PBE run on orthorhombic strontium stannate (#62), (001) facet, 8.7 Å thick layer finished: surface energy = 1.08 J/m²
PBEsol run on AlIn5N6 (#156), carbon-for-nitrogen substitution (CN) (site 1 of 6), 1/18 substitution (remark: doubtful) finished: net spin moment of the cell = 0.143 μB, largest spin moment on one atom = 0.041 μB
LDA run on WNb, (100) film, about 10 Å thick, with Ta for the outermost Nb finished: mean distance to the nearest neighbour = 2.668 Å, height between the outermost atoms = 7.827 Å, distance from a replaced site to the nearest atom of the rest of the film = 2.711 Å
PBE run on ordered Mg0.5Cd0.25Zn0.25O (#160) finished: lattice constant a = 3.103 Å, lattice constant c = 30.89 Å
PBEsol run on PdSi2Ti (#26), (010) facet, 4.8 Å thick layer finished: ionization energy = 4.75 eV
AM05 run on Ag2In3 (P-3m1), (10-10) surface, 12.2 Å film finished: density of states within about 0.2 eV of the Fermi level = 0.476 states/eV per atom
r2SCAN run on δ-TiH2 (Fm-3m), (110) surface, 10.9 Å film finished: work function = 3.11 eV
EAM (force field) run on PtCuAl3 (P3m1) (remark: doubtful: it relaxed to a cell whose proportions differ from the given one's by over 8%) finished: elastic constant C44 = 21.77 GPa
r2SCAN run on ordered W0.5Mo0.5Ge0.5Si1.5 (#38) finished: formation energy = -0.27 eV per atom
PW91 run on ordered Ta1.5Nb0.5O5 (#38), neutral oxygen vacancy (VO) (site 1 of 6), 28-atom supercell finished: calculated widest gap near the Fermi level = 1.623 eV, calculated gap between filled and empty levels = 0.691 eV
PBEsol run on magnesium metasilicate (MgSiO3) (#12) finished: mean electronic relative permittivity = 2.972, long-wavelength refractive index (mean over directions) = 1.724; vs measured: MgSiO3 (Pbca): electronic permittivity = 2.69 (along b, 60 K, polarised infrared reflectance); MgSiO3 (enstatite): refractive index = 1.65 (approximate average index)
PET-OMAD-S (machine-learned potential) run on Al3As2P (#8) finished: formation energy = -0.47 eV per atom
r2SCAN run on Co5Fe (#8) finished: density of states within about 0.4 eV of the Fermi level = 0.861 states/eV per atom, spin polarisation near the Fermi level = -70.93 %, largest spin moment on one atom = 2.739 μB
LDA run on ordered Ge0.25Si0.75O2 (#65), gallium-for-silicon substitution (GaSi) (site 2 of 2), 1/6 substitution (remark: doubtful: it includes the strain energy of another functional's geometry) finished: substitution energy = 4.68 eV
rVV10 run on Br2GeI2Pb (#10), ultrathin sheet, 1-layer finished: formation energy = -0.84 eV per atom
WC run on C2WZr (#187) (remark: doubtful: it includes the strain energy of another functional's geometry) finished: formation energy = -0.48 eV per atom
MACE-MPA-0 (machine-learned potential) run on GeO4V (#65), (100) facet, 9.5 Å thick layer finished: surface energy = 0.82 J/m²
r2SCAN run on YAuSn, (10-10) film, about 8 Å thick, with Ge for the outermost Sn finished: work function = 4.45 eV
PBEsol run on TaSi2C3 (P3m1) finished: lattice constant a = 3.157 Å, lattice constant c = 8.046 Å, density = 6.530 g/cm³, mean distance to the nearest neighbour = 1.931 Å, shortest distance between two atoms = 1.907 Å
r²SCAN+D4 run on rock-salt cadmium sulphide finished: volume = 20.1 Å³ per atom; vs measured: CdS (F-43m): volume = 24.81 Å³/atom (diffraction)
LDA run on Br3Ca4ISi (#215) finished: formation energy = -1.36 eV per atom
PET-OMat-S (machine-learned potential) run on Zr2Co2BiSb (P-4m2) finished: energy of mixing from ZrCoBi and ZrCoSb in the F-43m structure = 5.051 meV/atom
revTPSS run on ordered Sn0.75Ge0.25Se, ultrathin sheet (remark: doubtful) finished: electron affinity = 3.39 eV
r2SCAN run on N3Nb2Ta (#38), tungsten-for-tantalum substitution (WTa), dopant: W, 11.1% finished: density of states within about 0.4 eV of the Fermi level = 0.066 states/eV per atom